First-principles data

Q: What does r²SCAN give for C3H9Br2IS (C2/c, #15) (remark: doubtful)?
A: The mean electron mass is 4.60 m_e.

Task: estimate the HSE06 result for LiNbRhAl intermetallic (F-43m, #216).
Answer: volume 14 Å³/atom

Q: What does BEEF-vdW give for hafnium telluride (Hf7Te) (Fm-3m, #225)?
A: The calculated band gap is 0.0 eV.

Task: estimate the HSE06+D3 result for C16H11IO (P1, #1).
Answer: lattice constant a 4.096 Å, lattice constant b 6.484 Å, lattice constant c 12.80 Å, density 1.765 g/cm³ and mean distance to the nearest neighbour 1.180 Å

Q: What does LDA give for Co4Pt intermetallic (I4/m, #87) (spins parallel)?
A: The volume is 11 Å³/atom.

Q: What does PBEsol give for La2Rh4PdBi3 (P-4m2)?
A: The density of states within about 0.2 eV of the Fermi level is 0.457 states/eV per atom, the shear modulus (Hill average) is 27.50 GPa, the Young's modulus (Hill average) is 76.27 GPa, the elastic constant C11 is 137.5 GPa, the elastic constant C12 is 104.0 GPa and the elastic constant C13 is 94.30 GPa.

Task: estimate the PBEsol+DMFT result for L12 Ru3Nb (-2.4% uniaxial strain along [110]).
Answer: largest lasting moment of a d shell in the paramagnet 0.155 μB, largest instantaneous moment of a d shell 1.703 μB and mass enhancement of the quasiparticles 1.206

Task: estimate the SevenNet-0 (machine-learned potential) result for InCuO (P21/m) (remark: doubtful: it relaxed to a cell whose proportions differ from the given one's by over 8%).
Answer: energy of formation -0.6 eV/atom

Task: estimate the MVS result for Ru2YGeSi (I4mm, #107).
Answer: density of states within about 0.2 eV of the Fermi level 0.497 states/eV per atom

Task: estimate the HSE06 result for CaCu4Sb2 (P42/mnm).
Answer: calculated band gap 0.0 eV

Q: What does PBEsol give for BaBiSe2F (P4/nmm) (+1.5% uniaxial strain along [110])?
A: The mean electron mass is 0.14 m_e.

Task: estimate the MS1 result for PdCu4Mg3Zn intermetallic (Fmm2, #42).
Answer: calculated band gap 0.0 eV

When SrZrO3 (Pnma) is measured, the volume is 13.79 Å³/atom (diffraction).
Q: What does rigid-ion Morse (force field) give for strontium zirconium oxide (SrZrO3) (Pnma, #62)?
A: The volume is 14 Å³/atom.

Measurements on NbS2 (phase not stated) find a formation enthalpy of -356 kJ/mol (298.15 K).
Q: What does r2SCAN+D3(BJ) give for niobium sulfide (NbS2) (R3m, #160)?
A: The energy of formation is -1.3 eV/atom.

Task: estimate the r²SCAN result for Fe6GaTl intermetallic (P4/mmm, #123) (+1.5% biaxial strain in the (001) plane).
Answer: net moment 1.9 μB/atom

Q: What does MS1 give for Mo3Co2Cu3 intermetallic (R32, #155) (remark: doubtful: a missing or small moment may come from starting with too little spin, or none)?
A: The volume is 13 Å³/atom.